First-principles data

Q: What does r²SCAN+SOC give for the (110) face of ZnAu3Y4 [#123] (12.6 Å thick film)?
A: The calculated band gap E_g is 0.00 eV.

Task: estimate the r²SCAN+SOC result for Pt2ZnSi2 [C2/m] (remark: doubtful: it includes the strain energy of another functional's geometry).
Answer: formation energy per atom -0.52 eV atom⁻¹

Task: estimate the LDA result for a neutral In vacancy in Cr6InSi [Pm-3] (32-atom cell, from the pure elements) (remark: doubtful: it includes the strain energy of another functional's geometry).
Answer: ΔE_f 2.72 eV

Task: estimate the PBEsol result for SnP2 [Pa-3].
Answer: formation energy per atom -0.03 eV atom⁻¹

Task: estimate the r²SCAN+rVV10+SOC result for Sb substituting for Ge (next to 2 Ge and 2 Sn) in SnGe [P-4m2] (1 in 16).
Answer: density of states N(E) averaged over approximately E_F ± 0.4 eV 0.142 states/eV per atom

Task: estimate the PBEsol result for the (001) face of FeSbTe [#14] (17.6 Å thick film).
Answer: max. atomic spin moment m_s 1.320 μB

Task: estimate the r²SCAN+rVV10 result for a neutral Fe vacancy (site 6 of 6) in MnFe14Ga [Cmmm] (32-atom cell).
Answer: density of states N(E) averaged over approximately E_F ± 0.4 eV 0.730 states/eV per atom, spin polarization near the Fermi level -54.52 %, total spin moment m_s of the cell 77.7 μB and max. atomic spin moment m_s 3.449 μB

Measurements on Zn3CdO4 (alloy, P63mc) find a band gap of 2.46 eV (film, near-band-edge luminescence).
Task: estimate the HSEsol result for the (100) face of Zn3CdO4 [#121] (7.0 Å thick film).
Answer: calculated minimum direct band gap 1.361 eV

Task: estimate the r2SCAN result for Br substituting for I (3-fold site) in BeRbI3 [#12] (substitution level 1/18).
Answer: calculated largest gap near E_F 4.636 eV and calculated E_LUMO − E_HOMO 4.636 eV

Task: estimate the HSE06 result for zinc tantalate (ZnTa2O6) [#5].
Answer: strong-absorption onset (α = 10 μm⁻¹) 5.984 eV, reflectance (589 nm) 12.79 %, index of refraction n for 589 nm light 2.114, extinction coefficient κ (λ = 589 nm) 0.000, index of refraction n for 193 nm light 3.261 and extinction coefficient κ (λ = 193 nm) 0.613

Task: estimate the HISS result for Ga substituting for Zn (site 3 of 3) in Zn12Y [#12] (substitution level 1/24).
Answer: density of states N(E) averaged over approximately E_F ± 0.4 eV 0.177 states/eV per atom

Q: What does r2SCAN give for a neutral Co-on-Hf antisite defect in Co6Hf2B [#123] (36-site supercell) (remark: doubtful)?
A: The average outward movement of the atoms coordinating the defect site is -0.087 Å and the maximum atomic displacement in the host lattice is 0.113 Å.

Q: What does r²SCAN+D3(BJ) give for a 2D sheet of PbLa2I2 [#164] (3-layer-thick film)?
A: The calculated minimum direct band gap is 0.615 eV.

Task: estimate the PET-OMAD-S (machine-learned potential) result for SrAl [R-3m].
Answer: atomic volume 36.0 Å3/atom

Q: What does PET-OMAD-S (machine-learned potential) give for the (110) face of MoTaO4 [#109] (7.3 Å thick film)?
A: The specific surface energy is 1.49 J/m2.

Q: What does r2SCAN give for O substituting for N (next to 2 Ti and 4 Zr) in Zr3TiN4 [C2/m] (6.25% O)?
A: The density of states N(E) averaged over approximately E_F ± 0.4 eV is 0.370 states/eV per atom.